DFT results

When In2GaAl2N5 [No. 119] is calculated with GGA-PBEsol, the conduction-band effective mass is 0.14 m_0.
We ran LAK on VSn [No. 139] and found that its electronic density of states near the Fermi level (within about 0.2 eV) is 0.782 states/eV per atom, its mean carrier speed at the Fermi energy is 2.965 10⁵ m/s and its ΔE (vs. P6/mmm phase) is 59.63 meV per atom.
When In2Al5As6Sb [R3m] (-2.25% biaxial strain in the (0001) plane, other dimensions held) is calculated with HSE06 (remark: doubtful: the gap is so narrow that the bands may be crossed or inverted), the theoretical direct gap Eg,dir is 0.379 eV.
When AgAlO2 [P63/mmc] (+2% uniaxial strain along [0001]) is calculated with r²SCAN (remark: without LO-TO splitting), the highest phonon wavenumber at q = 0 (without LO–TO splitting) is 791 1/cm. When unstrained AgAlO2 (3-layer polytype, R-3m) is measured, the highest zone-centre phonon is 711 cm⁻¹ (powder, Raman).
When CsRbKBi [No. 216] is calculated with r²SCAN, the formation energy from the elements is -0.51 eV atom⁻¹.
We ran GGA-PBEsol on Mo3Ru4Al [Cmmm] and found that its lowest zone-center optical phonon frequency (negative if imaginary) is 132.1 1/cm, its electron-phonon coupling parameter is 0.511 and its mean free path of electrons at room temperature is 5.917 nm.
When CsClF2 [Pnnm] is calculated with LDA (remark: doubtful), the conduction-band effective mass is 2.84 m_0.
When MnGe [P213] is calculated with r²SCAN, the net magnetization is 1.26 μ_B/atom. In experiments on it, the saturation moment per atom is 1 μB (cubic B20 (FeSi type), ceramic, high-field magnetisation).
We ran GGA-PBEsol on AuLiCuPSe4 [No. 82] and found that its theoretical band gap is 0.35 eV.
When VSnS2Se2 [No. 164] is calculated with PBEsol+SOC, the electronic density of states near the Fermi level (within about 0.2 eV) is 0.278 states/eV per atom, the maximum spin magnetic moment on a single atom is 1.158 μ_B and the magnitude of the largest atomic orbital magnetic moment is 0.011 μ_B.
When MgCdZn3S5 [No. 160] (-1% (0001) biaxial strain) is calculated with GGA-PBEsol (remark: without LO-TO splitting), the highest phonon wavenumber at q = 0 (without LO–TO splitting) is 398 1/cm.
We ran HISS+SOC on Cd3HgZn2Te6 [P3m1] and found that its lowest zone-center optical phonon frequency (negative if imaginary) is 19.90 1/cm.
We ran EAM (force field) on Ta2WMo [No. 225] and found that its lowest zone-center optical phonon frequency (negative if imaginary) is 133.1 1/cm.
We ran rSCAN on NaLi2BiCl6 [R3] and found that its theoretical band gap is 4.31 eV.
We ran GGA-PBEsol on ZnIn2SiO6 [No. 146] (remark: without LO-TO splitting) and found that its highest phonon wavenumber at q = 0 (without LO–TO splitting) is 687 1/cm.
When Ag2BiGaS4 [I-4] is calculated with MACE-MPA-0 (machine-learned potential), the formation energy from the elements is -0.33 eV atom⁻¹.
We ran GGA-PBEsol on NiCN2 [No. 63] and found that its net magnetization is 0.00 μ_B/atom.
When Hf4PtS6Se4 [No. 156] is calculated with rVV10, the formation energy from the elements is -1.31 eV atom⁻¹.
We ran GGA-PBEsol on Hg3Cu [I4/mmm] (remark: without LO-TO splitting) and found that its highest phonon wavenumber at q = 0 (without LO–TO splitting) is 113 1/cm.
When SrCaMgSe3 [No. 15] is calculated with r²SCAN (remark: without LO-TO splitting), the highest phonon wavenumber at q = 0 (without LO–TO splitting) is 249 1/cm.
We ran r²SCAN on V2ZrN [No. 65] (remark: without LO-TO splitting) and found that its highest phonon wavenumber at q = 0 (without LO–TO splitting) is 624 1/cm.
When InGaTe2 [No. 140] is calculated with MACE-MPA-0 (machine-learned potential), the lowest zone-center optical phonon frequency (negative if imaginary) is -32.16 1/cm.
When RbBC [P63/mmc] is calculated with HSE06, the theoretical band gap is 0.65 eV.
We ran r²SCAN on Sr3V2O8 [No. 166] (+3% (10-10) biaxial strain) and found that its volume is 14.5 Å³ per atom. Experimentally, unstrained Sr3V2O8 (R-3m) has a volume of 14.10 Å³/atom (diffraction).